Computed values

When Zn₃InAlO₆ [R3m, No. 160] (uniaxial strain ε = -0.75% along [112̄0]) is calculated with PBE, the harmonic average of the effective mass of holes over crystal directions is 1.067 m_e, the elastic strain energy is 0.333 meV per atom and the uniaxial stress (+ tensile, − compressive) is -1.079 GPa. When rocksalt HfN (in the unit cell of ScN) is calculated with PBE, the average distance from each atom to its closest neighbor is 2.256 angstrom and the Hf-site bond length averaged over the 6 nearest neighbours is 2.256 angstrom. When Ge5Sn [P2/m] is calculated with LDA, the near-Fermi-level density of states (DOS, window half-width ≈ 0.4 eV) is 0.069 states/eV per atom. When h-BN (under uniaxial strain of -3% in the [112̄0] direction, other dimensions fixed) is calculated with rev-vdW-DF2, the elastic strain energy is 23.59 meV per atom and the uniaxial stress (+ tensile, − compressive) is -28.67 GPa. When Hf₂ZrC₃ [P2₁/m, No. 11] is calculated with revTPSS (remark: doubtful: it includes the strain energy of another functional's geometry), the energy relative to the ordered P2/m structure is -0.746 meV per atom. We ran HSE06 on InYAl₂N₄ [P3m1, No. 156] and found that its calculated band gap is 2.47 eV. When Pr₂O₃ [P3̄m1, No. 164] is calculated with LAK, the E_f is -3.79 eV atom⁻¹. Experiment gives Pr2O3 (P-3m1) a formation enthalpy of -1820 kJ/mol, or -3.78 eV/atom (A-type (hexagonal), 298.15 K). We ran PET-MAD-S 1.6 (machine-learned potential) on MgAg₂In [Fm3̄m, No. 225] and found that its mean atomic volume is 18.8 Å³/atom. When Cr₃Ru₃P₂ [Pm, No. 6] (biaxial ε∥ = -1%, (010) plane) is calculated with PBEsol, the calculated band gap is 0.00 eV. When ZnTe [P63mc] is calculated with Stillinger-Weber (force field), the mean atomic volume is 28.4 Å³/atom. In the lab, ZnTe (F-43m) shows a volume of 28.08 Å³/atom (diffraction). We ran r2SCAN on TiV₄Si₃ [I4/mcm, No. 140] (under biaxial strain of +2.4% in the (001) plane, other dimensions fixed) (remark: doubtful: the average over energy may be far from the value at the Fermi level itself, and can even change the other way) and found that its near-Fermi-level density of states (DOS, window half-width ≈ 0.4 eV) is 0.772 states/eV per atom. When In₈N₅P₃ [P3m1, No. 156] is calculated with PET-OMat-S (machine-learned potential), the lowest zone-center optical phonon frequency (negative if imaginary) is 28.31 cm-1. We ran PET-MAD-S 1.6 (machine-learned potential) on TaN [P63/mmc] and found that its mean atomic volume is 10.7 Å³/atom. In experiments on it, the volume is 9.89 Å³/atom (diffraction). We ran HSE06@PBE on KAg₂I₃ [Cmcm, No. 63] and found that its calculated band gap is 3.09 eV. We ran PBE+D3(BJ) on Ga₂Al₂SbAs₃ [R3m, No. 160] (remark: doubtful: it includes the strain energy of another functional's geometry) and found that its E_f is -0.28 eV atom⁻¹. We ran PBE+D3 on GaAs and found that its mean atomic volume is 23.3 Å³/atom. In experiments on GaAs (F-43m), the volume is 22.59 Å³/atom (diffraction). When NbWS₄ [Cm, No. 8] is calculated with LDA, the near-Fermi-level density of states (DOS, window half-width ≈ 0.2 eV) is 0.457 states/eV per atom. When AlVO4 [Cmmm] is calculated with MACE-MPA-0+D3(BJ) (machine-learned potential) (remark: without LO-TO splitting), the highest phonon wavenumber at q = 0 (without LO–TO splitting) is 768 cm-1. When HfTa₂Mo₂C₅ [C2/m, No. 12] is calculated with WC, the near-Fermi-level density of states (DOS, window half-width ≈ 0.2 eV) is 0.294 states/eV per atom. When IrO₂ [Pa3̄, No. 205] is calculated with MACE-MPA-0 (machine-learned potential), the Debye temperature from elastic wave velocities is 481.7 K. When InAl₂P₃ [P3m1, No. 156] (uniaxial strain ε = +1% along [11̄00]) is calculated with PBE, the elastic strain energy is 0.744 meV per atom and the uniaxial stress (+ tensile, − compressive) is 1.075 GPa. When HfSnS₃Se [P3m1, No. 156] is calculated with rev-vdW-DF2, the cell length a is 3.684 angstrom, the unit-cell parameter c is 11.91 angstrom, the ρ is 5.603 g/cm^3, the average distance from each atom to its closest neighbor is 2.591 angstrom, the shortest bond length from S to its first coordination sphere is 2.547 angstrom and the maximum distance from S to its first-shell neighbors is 2.593 angstrom. When an ultrathin sheet of WTe₂ is calculated with PBEsol, the valence band maximum below the vacuum level is 4.76 eV. We ran PBE on Pb₃SSeTe [Imm2, No. 44] (remark: doubtful) and found that its harmonic average of the effective mass of holes over crystal directions is 0.554 m_e.